Computed values

Al₅BN₆ (space group #157), +1% uniaxial strain along [0001] by PET-OMat-S+D3(BJ) (machine-learned potential) -> atomic volume 10 Å³ per atom
ordered Mg₀.₅Hg₀.₅S (space group #31) by HISS -> atomic volume 22 Å³ per atom
CaLi₂I₄ (space group #12) by rev-vdW-DF2 -> atomic volume 36 Å³ per atom
Mn2AlGe (space group I4mm) by HSE06 (remark: doubtful: the cells may be in different spin or electronic states, so their differences needn't come from the stated change) -> atomic volume 13 Å³ per atom
Ga₅AgSc₃ (space group #189) by HSE06 -> atomic volume 18 Å³ per atom
Ba2AuCuAl6 (space group R-3m) by r2SCAN -> atomic volume 23 Å³ per atom
TeSe2 (space group C2/m), -1.5% biaxial strain in the (100) plane by HSE06+D3(BJ) -> atomic volume 29 Å³ per atom
Zn₂HgS₂Se (space group #8) by PBEsol -> atomic volume 22 Å³ per atom
WVNb (space group #164) by SevenNet-0 (machine-learned potential) -> atomic volume 16 Å³ per atom
FrKBr2 (space group R-3m) by HSE06 -> atomic volume 44 Å³ per atom
Mo₅Nb₂Ta (space group #139) by LDA -> atomic volume 16 Å³ per atom
ordered Mg₀.₅Cd₀.₂₅Zn₀.₂₅Te (space group #25) by PET-MAD-S 1.6 (machine-learned potential) -> atomic volume 33 Å³ per atom
Mo₂W₂TaC₅ (space group #156) by PBEsol -> atomic volume 10 Å³ per atom
ordered Sn₀.₅Ge₀.₅ (space group #156) by r2SCAN -> atomic volume 29 Å³ per atom
SrAuIn2Ge (space group I4mm) by LDA -> atomic volume 23 Å³ per atom
Cd₃SbBrCl₂ (space group #6) by r2SCAN -> atomic volume 34 Å³ per atom
P₂S₃ (space group #2) by PET-OMat-S+D3(BJ) (machine-learned potential) -> atomic volume 22 Å³ per atom
Rh₃Ru₃MoTa (space group #187) by r2SCAN -> atomic volume 14 Å³ per atom
ZnCaSrAs₂ (space group #36) by PET-OMAD-S (machine-learned potential) -> atomic volume 24 Å³ per atom
Li₆Br₂ICl₃ (space group #1) by PET-OMat-S+D3(BJ) (machine-learned potential) -> atomic volume 23 Å³ per atom
GaAg₂Ca₃ (space group #65) by PET-MAD-S 1.6 (machine-learned potential) -> atomic volume 25 Å³ per atom
xenotime-type ScPO₄ by SCAN+rVV10 -> atomic volume 10 Å³ per atom; vs experimental value: volume 10.50 Å³/atom (diffraction)
Co2PtNiAlSi (space group I212121) by PBEsol -> atomic volume 13 Å³ per atom
CsRbNaP (space group P63mc) by r2SCAN -> atomic volume 37 Å³ per atom
K2NiF4-type SnBa₂O₄ by CHGNet 0.3.0 (machine-learned potential) -> atomic volume 17 Å³ per atom; vs experimental value: volume 16.17 Å³/atom (diffraction)
GaBNP (space group #156), at 6 GPa by r2SCAN+D3(BJ) -> atomic volume 11 Å³ per atom
ordered Ba₀.₅Sr₀.₅Si₂ (space group #20) by LDA -> atomic volume 23 Å³ per atom
Cs2TlCl3 (space group Immm), -1.5% biaxial strain in the (001) plane by HSE06 -> atomic volume 40 Å³ per atom
CuAuBa₂ (space group #160), -1.2% uniaxial strain along [1-100] by PBEsol -> atomic volume 36 Å³ per atom
Mo2RhCu (space group P4/mmm) by PET-OMAD-S (machine-learned potential) -> atomic volume 14 Å³ per atom
InCdMoF₆ (space group #149) by PBEsol -> atomic volume 18 Å³ per atom
NbInNa₂O₄ (space group #121) by HSE06 (remark: doubtful: it relaxed to a cell whose proportions differ from the given one's by over 8%) -> atomic volume 17 Å³ per atom